Calculated properties

Compound & Symmetry & Case & experiment & Method & Remark & Result \\
\hline
mercury(II) molybdate (HgMoO$_{4}$) & C2/c & +0.8% uniaxial strain along [100] & - & DFT-PBEsol & - & E(ε) − E(0) 0.378 meV atom⁻¹; uniaxial stress (+ tensile, − compressive) 1.125 GPa \\
Rb$_{2}$NaInI$_{4}$ & P2/m & - & - & r2SCAN+SOC & - & E$_{form}$ -1.45 eV atom⁻¹ \\
zirconium monosulfide (ZrS) & P4/nmm & - & volume 19.88 Å³/atom (diffraction) & DFT-PBEsol & - & average volume per atom 17.3 A^3/atom \\
Sn$_{3}$TeS$_{2}$Se$_{3}$ & P3m1 & - & - & HSE06+D3(BJ) & - & N(E) within ~0.2 eV of E$_{F}$ 0.090 states/eV per atom \\
KRb₃SeSO₆ & P3m1 & - & - & DFT-PBEsol & - & average volume per atom 20.0 A^3/atom \\
hafnium orthosilicate (HfSiO$_{4}$) & P6$_{3}$mc & - & - & DFT-PBEsol & - & min. optical phonon freq. at Γ (imag. as negative) 15.50 cm-1 \\
CsBiTe$_{2}$ & R3m & - & - & DFT-PBEsol & - & min. optical phonon freq. at Γ (imag. as negative) 46.13 cm-1 \\
CoCu$_{4}$ & C2/m & - & - & AM05 & - & net magnetization 0.30 μ_B/atom \\
LaCu$_{2}$In$_{3}$ & P6/mmm & - & - & HSEsol & - & N(E) within ~0.2 eV of E$_{F}$ 0.290 states/eV per atom; isotropic shear modulus μ (Hill approximation) 45.11 GPa; Young's modulus (Voigt–Reuss–Hill average) 114.4 GPa; elastic stiffness c11 132.2 GPa; elastic stiffness c12 54.58 GPa; elastic stiffness c13 57.48 GPa \\
Pd$_{2}$In$_{3}$ & P$\bar{3}$m1 & -2% uniaxial strain along [11-20] & - & DFT-HSE06 & - & N(E) within ~0.2 eV of E$_{F}$ 0.235 states/eV per atom; uniaxial stress (+ tensile, − compressive) -2.119 GPa \\
ZnAlNO & Pmc2$_{1}$ & - & - & MACE-MPA-0 (machine-learned potential) & - & average volume per atom 11.3 A^3/atom \\
Ba$_{2}$Au$_{3}$Pb & Pmm2 & on the lattice of Ba2Au3Ge & - & DFT-r2SCAN & - & N(E) within ~0.2 eV of E$_{F}$ 0.577 states/eV per atom \\
ZrZnInAl & Pmmm & - & - & MS-B86bl & - & calculated energy gap 0.00 eV \\
HgHf$_{2}$Ti & P4/mmm & on the lattice of MgHf2Ti & - & DFT-r2SCAN & - & min. optical phonon freq. at Γ (imag. as negative) 52.79 cm-1 \\
α-rhombohedral boron & - & +1.2% biaxial strain in the (0001) plane & unstrained B (R-3m): volume 7.32 Å³/atom (diffraction) & OFR2 & - & average volume per atom 7.5 A^3/atom \\
Ti$_{3}$Fe$_{2}$Zn & P4/mmm & at 5 GPa & - & DFT-r2SCAN & - & min. optical phonon freq. at Γ (imag. as negative) 107.9 cm-1 \\
wurtzite zinc(II) sulfide & P6$_{3}$mc & +1.5% uniaxial strain along [1-100] & unstrained ZnS (hexagonal, P63mc): a = 3.823, c = 6.261 Å (299 K); unstrained ZnS (wurtzite 2H, P63mc): density 4.09 g/cm³ (X-ray density) & DFT-r2SCAN & - & unit-cell edge length a 3.842 angstrom; lattice parameter c 6.226 angstrom; volumetric mass density 4.108 g cm⁻³; average nearest-neighbor distance 2.337 angstrom; shortest Zn–neighbor distance in the first coordination shell 2.337 angstrom; maximum first-shell bond length around zinc 2.343 angstrom \\
BeZnS$_{2}$ & Pmn2$_{1}$ & - & - & DFT-PBEsol & - & isotropic shear modulus μ (Hill approximation) 47.09 GPa; Young's modulus (Voigt–Reuss–Hill average) 119.7 GPa; ΔE (vs. P$\bar{4}$m2 phase) -7.13 meV atom⁻¹; Poisson's ratio (Voigt–Reuss–Hill average) 0.271; aggregate compressional wave velocity V$_{P}$ 6.556 km s⁻¹ \\
ScNbCo$_{4}$ & F$\bar{4}$3m & +1% biaxial strain in the (110) plane & - & AM05 & - & N(E) within ~0.2 eV of E$_{F}$ 1.318 states/eV per atom \\
AgAuCuZn & Pmmm & - & - & rev-vdW-DF2 & - & N(E) within ~0.2 eV of E$_{F}$ 0.290 states/eV per atom; ⟨v$_{F}$⟩ 10.25 10⁵ m/s \\
La$_{2}$CoGa & R3m & - & - & DFT-PBEsol & without LO-TO splitting & top zone-centre optical mode 212 cm-1 \\
cuprous cyanide (CuCN) & P6mm & - & - & HSE06+D3 & - & calculated min. direct gap 3.454 eV \\
PdCu4Sn & F-43m & - & - & DFT-HSE06 & - & min. optical phonon freq. at Γ (imag. as negative) 50.72 cm-1 \\
Sc$_{3}$Pd$_{2}$Ni & P4/mmm & -3% uniaxial strain along [110] & - & optB88-vdW & - & calculated energy gap 0.00 eV \\
chalcopyrite cadmium silicon arsenide & - & - & - & HISS & without LO-TO splitting & top zone-centre optical mode 411 cm-1 \\
MgCdZnS$_{3}$ & P3m1 & -3.6% biaxial strain in the (0001) plane & - & DFT-PBEsol & - & average volume per atom 21.1 A^3/atom \\
Zn5MgS6 & C2/m & - & - & DFT-PBEsol & - & E$_{form}$ -0.71 eV atom⁻¹ \\
CaLaIrGa & Amm2 & - & - & DFT-r2SCAN & - & average volume per atom 24.9 A^3/atom \\
In$_{5}$AlAs$_{2}$Sb$_{4}$ & P3m1 & - & - & DFT-r2SCAN & without LO-TO splitting & top zone-centre optical mode 343 cm-1 \\
ZrIrIn$_{5}$ & P4/mmm & - & - & PET-MAD-S 1.6 (machine-learned potential) & - & elastic stiffness c44 31.37 GPa; Poisson's ratio (Voigt–Reuss–Hill average) 0.325; aggregate compressional wave velocity V$_{P}$ 3.607 km s⁻¹; polycrystalline transverse sound velocity 1.837 km s⁻¹; Debye characteristic temperature from elastic data 219.0 K \\
Rh$_{3}$PdGa$_{2}$ & P$\bar{3}$m1 & - & - & PET-OMat-S (machine-learned potential) & - & E$_{form}$ -0.44 eV atom⁻¹ \\
Pt3Si & Pm-3m & - & - & vdW-DF-cx & - & N(E) within ~0.2 eV of E$_{F}$ 0.362 states/eV per atom; ⟨v$_{F}$⟩ 3.282 10⁵ m/s \\